First-principles data

When YAl₃O₆ (R3) is calculated with HSE06@PBE, the calculated minimum direct band gap is 6.905 eV.

We ran DFT-LDA on PbSrHf2O6 (P4/mmm) (at 3 GPa) and found that its calculated minimum direct band gap is 3.165 eV.

When Al₃As₂Sb (P3m1) (-1.5% uniaxial strain along [1-100]) is calculated with PBE0@PBE, the calculated minimum direct band gap is 1.657 eV.

When a sheet of GeS (on the lattice of GeSe) is calculated with HSE, the calculated minimum direct band gap is 2.130 eV.

When PbSiCl₆ (P312) (+1.5% shear strain between [11-20] and [0001]) is calculated with HSE06@PBE, the calculated minimum direct band gap is 4.755 eV.

When AlNbC₂ (P6₃mc) is calculated with DFT-LDA, the calculated minimum direct band gap is 0.384 eV.

We ran GGA-PBE on rock-salt LiCl (Fm-3m) (+1% biaxial strain in the (001) plane) and found that its calculated minimum direct band gap is 6.117 eV. Measurements on unstrained LiCl (Fm-3m) find a band gap of 9.4 eV.

We ran revPBE on Al₂PSb (P4̄m2) (+3.6% shear strain between [110] and [001]) and found that its calculated minimum direct band gap is 0.615 eV.

When NaSi₂N₃ (Cmc2₁) (-2.4% uniaxial strain along [010], other dimensions held) is calculated with GGA-PBE, the calculated minimum direct band gap is 4.638 eV.

When WTeO6 (R-3) (+3% biaxial strain in the (0001) plane, other dimensions held) is calculated with DFT-LDA, the calculated minimum direct band gap is 1.591 eV.

We ran HSEsol on HfCl4 (P2/c) and found that its calculated minimum direct band gap is 5.161 eV.

We ran r²SCAN on SnZnS2 (P-4m2) and found that its calculated minimum direct band gap is 1.353 eV.

We ran HSE06@PBE on In₂SeS (R3m) and found that its calculated minimum direct band gap is 1.013 eV.

When GaAl₂P₃ (P3m1) is calculated with HSE06@PBE, the calculated minimum direct band gap is 2.980 eV.

We ran HSE03 on an ultrathin sheet of Bi₂InSbTe₆ (+0.5% biaxial strain in its plane) and found that its calculated minimum direct band gap is 1.140 eV.

When Mo₄S₃Se₂Te₃ (Pm) (+2% biaxial strain in the (001) plane) is calculated with HSE06@PBE, the calculated minimum direct band gap is 1.376 eV.

We ran rSCAN on wurtzite magnesium telluride and found that its calculated minimum direct band gap is 3.145 eV. Experimentally, MgTe (P63mc) has a band gap of 3.49 eV (β, wurtzite, direct).

When mercury(II) fluoride (Fm3̄m) is calculated with RPBE, the calculated minimum direct band gap is 1.034 eV.

We ran HSE06@PBE on NaHZnSiO₄ (P2₁2₁2₁) (+2.25% biaxial strain in the (100) plane) and found that its calculated minimum direct band gap is 5.370 eV.

When silicon dioxide (P6₃22) (-0.75% biaxial strain in the (11-20) plane) is calculated with GGA-PBE, the calculated minimum direct band gap is 5.515 eV. When unstrained SiO2 (P42/mnm) is measured, the optical gap is 8.75 eV (single crystal, 290 K, optical absorption threshold).

When GaAl₃O₆ (R3) is calculated with r²SCAN, the calculated minimum direct band gap is 5.370 eV. Measurements on GaAl3O6 (alloy, R-3c) find a band gap of 7.88 eV (film, XPS energy-loss onset).

We ran GGA-PBE on Ge₃Se₂O₄ (C2) and found that its calculated minimum direct band gap is 1.169 eV.

When Cd₃PbS₂Se₂ (Pm) is calculated with HSE06@PBE, the calculated minimum direct band gap is 2.099 eV.

We ran PBE+U on lithium hexafluoromanganate(IV) (P3̄1c) (spins alternating (0001) planes) and found that its calculated minimum direct band gap is 3.496 eV.

We ran DFT-LDA on PbSi₇C₈ (R3m) (+1% biaxial strain in the (0001) plane, other dimensions held) (remark: doubtful: the gap is so narrow that the bands may be crossed or inverted) and found that its calculated minimum direct band gap is 1.562 eV.

When MgSiN2 (R3m) (+3% biaxial strain in the (0001) plane) is calculated with HSE06@PBE, the calculated minimum direct band gap is 2.462 eV. In experiments on MgSiN2 (Pna21), the smallest direct gap is 6.35 eV (film, optical transmittance).

When Mo2S2SeTe (P3m1) (+2% uniaxial strain along [0001], other dimensions held) is calculated with SCAN, the calculated minimum direct band gap is 0.450 eV.

When YLuAl₂O₆ (P3̄m1) (-3.6% biaxial strain in the (0001) plane) is calculated with HSE06@PBE, the calculated minimum direct band gap is 6.286 eV.

We ran DFT-LDA on HgZnPI (Pmm2) and found that its calculated minimum direct band gap is 1.054 eV.

When HfZr₂SiO₈ (Amm2) (on the lattice of HfZr2TiO8) is calculated with LAK, the calculated minimum direct band gap is 4.062 eV.

We ran HSE06@PBE on Cs₂Sn₂Br₃I₃ (Pmmm) (+1.5% biaxial strain in the (001) plane) and found that its calculated minimum direct band gap is 1.078 eV. In experiments on unstrained Cs2Sn2Br3I3 (alloy, Pm-3m), the band gap is 1.56 eV (diffuse reflectance).

We ran GGA-PBE on an ultrathin sheet of GeBi₂Te₄ and found that its calculated minimum direct band gap is 0.593 eV.